DFT results

* wurtzite AlN [P63mc]: GW (G₀W₀@PBE) calculated band gap 5.50 eV; vs lab value: band gap = 6.2 eV (2H, direct)
* marcasite-type ruthenium diarsenide [Pnnm], [010] axis strained by +1.5%, remaining dimensions unchanged: HSE06@PBE (remark: doubtful: the k-points may have missed a band edge, or a crossing of bands) calculated band gap 1.07 eV; vs lab value: unstrained RuAs2 (Pnnm): band gap = 0.69 eV (powder, temperature-dependent resistivity)
* PbAl2ZrO6 [Imm2], -4.5% biaxial strain in the (010) plane, other dimensions held: DFT-PBEsol calculated band gap 2.01 eV
* molybdenum diselenide, two-dimensional structure, uniaxial strain ε_yy = +1.2%, y in-plane and ⊥ shortest lattice vector: HSE03 calculated band gap 1.84 eV
* Mo3S6Se2W [Pm]: PBE+D3(BJ) calculated band gap 0.75 eV
* wurtzite aluminum phosphide: DFT (LDA) calculated band gap 1.87 eV; vs lab value: AlP (F-43m): band gap = 2.45 eV (300 K, indirect)
* Pd2Ni6GeSi7 [Pm], -0.75% uniaxial strain along [010]: MS2 calculated band gap 0.00 eV
* IrCu [P-6m2], on the lattice of CoCu: DFT-PBEsol calculated band gap 0.00 eV
* HfMo2TiW2 [Imm2]: MS2 calculated band gap 0.00 eV
* bixbyite indium(III) oxide: HSEsol calculated band gap 2.48 eV; vs lab value: band gap = 2.6 eV (cubic, indirect, forbidden)
* 1T-hafnium disulfide: DFT (LDA) calculated band gap 0.60 eV; vs lab value: band gap = 1.96 eV (n-type)
* NaCl-type neodymium monoxide: DFT-PBE calculated band gap 0.00 eV; vs lab value: band gap = 0 eV (NaCl type, metallic, no gap)
* In3Ni2 [P-3m1], biaxially strained by +1.5% in the (11-20) plane: optB86b-vdW calculated band gap 0.00 eV
* titanium orthosilicate [Cmmm], +3% strain applied along the [001] axis: GW (G₀W₀@PBE) calculated band gap 2.86 eV
* Hg3S2Se [C2]: HSE06@PBE calculated band gap 1.59 eV
* Si [Pm-3m], +2% biaxial strain in the (111) plane, other dimensions held: r2SCAN+D3(BJ) calculated band gap 0.00 eV; vs lab value: Si (Fd-3m): band gap = 1.14 eV (undoped)
* In3Ga2P3As2 [Imm2]: DFT-HSE06 calculated band gap 1.40 eV
* yavapaiite-type BaO8P2Sn: DFT-HSE06 calculated band gap 5.48 eV; vs lab value: optical gap = 3.65 eV (UV absorption edge, UV-Vis absorption)
* MgO2Sn [P4/nmm]: DFT-PBE calculated band gap 1.57 eV
* BiLi6P [P-6m2], biaxially strained by -0.75% in the (0001) plane: DFT-PBEsol (remark: doubtful: the gap is so narrow that the bands may be crossed or inverted) calculated band gap 0.06 eV
* AlB2GaN4 [Cm], [001] axis strained by +3%, remaining dimensions unchanged: DFT-PBEsol calculated band gap 3.57 eV
* MoSe4Ta [P-6m2]: r2SCAN+D3(BJ) calculated band gap 0.00 eV
* wurtzite SiGe [P63mc]: B3LYP calculated band gap 1.68 eV; vs lab value: Si0.5Ge0.5 (alloy, amorphous): optical gap = 1.45 eV (film, hydrogenated a-Si,Ge:H, about 50 at.% Ge, glow discharge, Tauc plot)
* BTO [C222_1], +1% strain applied along the [001] axis: PBEsol0 calculated band gap 4.40 eV; vs lab value: unstrained BaTiO3 (tetragonal, P4mm): band gap = 3.3 eV
* GeIn2S [R3m]: HSE03 calculated band gap 0.00 eV
* cesium chloroplatinate [Fm-3m]: DFT-PBE calculated band gap 2.02 eV; vs lab value: optical gap = 2.16 eV (powder)
* InGaSnO5 [P2/m], -4.5% biaxial strain in the (001) plane: DFT-PBE calculated band gap 1.53 eV
* GeMg2N4Si [P2_1], biaxially strained by +1% in the (010) plane: GLLB-SC calculated band gap 5.55 eV
* AlN2Sc [Cm], keeping the InAlN2 lattice: PW91 calculated band gap 3.03 eV
* O8TiZr3 [I4/mmm], pressure: 4 GPa: DFT-PBE calculated band gap 1.77 eV
* Ca2InSb [Amm2]: DFT (LDA) calculated band gap 0.00 eV
* Cu6PbGa [Pmm2]: DFT-r2SCAN calculated band gap 0.00 eV